DFT results

| Crystal | Symmetry | System | experiment | Method | Remark | Result |
|---|---|---|---|---|---|---|
| Ba3V2O7 (barium vanadium oxide) | No. 139 | - | - | r2SCAN+U | - | energy above hull 52 meV/atom; density 6.17 g/cm³ |
| monoclinic HfO2 | - | S–H complex (S_O–H_i) | - | DFT-HSE06 | a level of S_O–H_i may be missing | binding energy (positive if they attract) (Fermi level at mid-gap) 0.37 eV; binding energy (positive if they attract) (Fermi level at the conduction band's bottom) 0.25 eV; binding energy (positive if they attract) (between neutral defects) 0.46 eV |
| wurtzite ZnO | P63mc | S on O's site next to a vacancy of O | - | DFT-HSE06 | the host may rearrange around S_O(+2) | binding energy (positive if they attract) (Fermi level at the valence band's top) -0.04 eV |
| Rb2Pt3S4 (rubidium platinum sulfide) | No. 69 | H interstitial defect (H_i) | - | DD-RSH-CAM | - | transition level above valence band (+1/0) 2.00 eV; transition level below conduction band (+1/0) 1.04 eV; transition level above valence band (0/-1) 2.72 eV; transition level below conduction band (0/-1) 0.32 eV |
| TbFe2Si2 (terbium iron silicide) | No. 139 | (101)-oriented surface, top layer Fe, then Si | - | DFT-r2SCAN | - | work function 4.44 eV |
| K2Mg2AsP | No. 99 | As vacancy (VAs), in the growth environment that most promotes this defect | - | r2SCAN+rVV10 with HSE06 band edges | - | formation energy with Fermi level at valence band top (charge +3) -0.36 eV; formation energy with Fermi level at valence band top (charge +2) -0.58 eV; formation energy with Fermi level at valence band top (charge +1) -0.10 eV; formation energy with Fermi level at valence band top (charge 0) 1.94 eV; formation energy with Fermi level at valence band top (charge -1) 4.42 eV; formation energy with Fermi level at valence band top (charge -2) 7.40 eV |
| Y3AsO6 | No. 36 | (110)-oriented surface, top layer O, then As, from the bulk band edges | - | DFT-r2SCAN | - | ionization energy 4.63 eV |
| CuRe2O8 (copper rhenium oxide) | No. 2 | - | CuRe2O8 (C2/m): saturation moment per atom = 0.09091 μB (powder, 2 K, VSM M-H curve to 9 T) | r2SCAN+rVV10 | - | magnetic moment 0.09 μB per atom |